Simulation summary

TaV2C2 in R-3m (+0.8% biaxial strain in the (11-20) plane) was studied in PET-MAD-S 1.6 (machine-learned potential), where its volume equals 11 Å³/atom.
Rb3SbSeTe3 in R3m was studied in PBEsol, where its volume equals 40 Å³/atom.
HfSn3S7Te in P3m1 was studied in rev-vdW-DF2, where its volume equals 24 Å³/atom.
rhombohedral AgBiSe2 was studied in HSE06, where its calculated band gap equals 0.8 eV. Experimentally, AgBiSe2 (P-3m1) has a band gap of 0.6 eV (at an unstated temperature).